Ti$_3$Ag$_2$ [I4/mmm]
functional: hybrid DFT (HSE06)
B$_0$: 118 GPa

Pt$_5$Al$_7$ [Amm2]
functional: EAM (force field)
B$_0$: 160 GPa

GdYSb$_2$ [R$\bar{3}$m]
functional: PET-OMat-S (machine-learned potential)
B$_0$: 55 GPa

GeHfO$_3$ [R3m]
functional: DFT (r2SCAN)
B$_0$: 134 GPa

ScTaMo$_4$ [C2/m]
functional: PET-OMat-S (machine-learned potential)
B$_0$: 183 GPa

RuNiCu$_3$Al$_5$ [P4mm]
functional: MACE-MPA-0 (machine-learned potential)
B$_0$: 146 GPa

Ti5W4Al [P4/mmm]
functional: SevenNet-l3i5 (machine-learned potential)
B$_0$: 171 GPa

carbon dioxide [P4$_2$/mnm]
functional: r2SCAN+D3(BJ)
B$_0$: 9 GPa
expt.: CO2 (Pa-3): bulk modulus 8 GPa (from measured speeds of sound)

ZrCo$_2$Ga Heusler alloy
functional: DFT (PBEsol)
B$_0$: 184 GPa

ordered Cd$_{0.75}$Mg$_{0.25}$S$_{0.5}$Te$_{0.5}$ [R3m]
functional: MACE-MPA-0 (machine-learned potential)
B$_0$: 41 GPa

ordered Cs$_{0.5}$Rb$_{0.5}$BaP [P$\bar{4}$m2]
functional: DFT (PBEsol)
B$_0$: 23 GPa

HfRu$_5$Si$_4$ [P4/mmm]
functional: MACE-MPA-0 (machine-learned potential)
B$_0$: 249 GPa

PdNi2Zn [P4/mmm]
functional: DFT (PBEsol)
B$_0$: 190 GPa

Al2SnSe [I-42d]
functional: SevenNet-0 (machine-learned potential)
B$_0$: 45 GPa

PtCuAl$_6$ [P4/mmm]
functional: PET-OMat-S (machine-learned potential)
B$_0$: 99 GPa

LaY5Sb6 [C2/m]
functional: PET-OMat-S (machine-learned potential)
B$_0$: 54 GPa

Ta$_3$Ti$_4$ [I4/mmm]
functional: DFT (PBEsol)
B$_0$: 147 GPa

L12 AgCu$_3$, in the unit cell of PdCu$_3$
functional: DFT (PBEsol)
B$_0$: 187 GPa

ordered MnAl$_{0.5}$Ga$_{0.5}$ [P4/mmm]
functional: SevenNet-l3i5 (machine-learned potential)
B$_0$: 122 GPa

rock-salt indium arsenide, 1 GPa
functional: MACE-MPA-0 (machine-learned potential)
B$_0$: 71 GPa
expt.: InAs (6-coordinate, Fm-3m): bulk modulus 40.6 GPa (high-pressure phase)

Lu$_3$Sc$_3$P$_2$As$_3$Sb [Cm]
functional: PET-MAD-S 1.6 (machine-learned potential)
B$_0$: 85 GPa

K$_2$LiMnH$_6$ [P$\bar{3}$m1]
functional: DFT-LDA
B$_0$: 20 GPa

ordered NaBr$_{0.5}$I$_{0.5}$ [P4/mmm]
functional: DFT (r2SCAN)
B$_0$: 19 GPa

Tl [Im-3m]
functional: DFT-LDA
B$_0$: 44 GPa
expt.: Tl (P63/mmc): bulk modulus 37.53 GPa (isothermal)

LuYAsSb [R3m]
functional: MACE-MPA-0 (machine-learned potential)
B$_0$: 69 GPa

hexagonal close-packed lanthanum
functional: hybrid DFT (HSE06)
B$_0$: 25 GPa
expt.: La (α, dhcp, P63/mmc): bulk modulus 27.9 GPa

LuInO$_3$ [R3c], in the unit cell of LuBiO$_3$
functional: MACE-MPA-0 (machine-learned potential)
B$_0$: 72 GPa

Li2ReCl6 [P-31m], on the lattice of Li2ReBr6
functional: r2SCAN+rVV10
B$_0$: 4 GPa

ZnTiGeO5 [C2/c]
functional: rigid-ion Morse (force field)
B$_0$: 146 GPa

Au$_5$Cd [P$\bar{6}$2m]
functional: SevenNet-l3i5 (machine-learned potential)
B$_0$: 118 GPa

TaRh$_3$ [P6$_3$/mmc]
functional: SevenNet-0 (machine-learned potential)
B$_0$: 248 GPa

PdHgIn$_4$ [P4/mmm]
functional: DFT (r2SCAN)
B$_0$: 58 GPa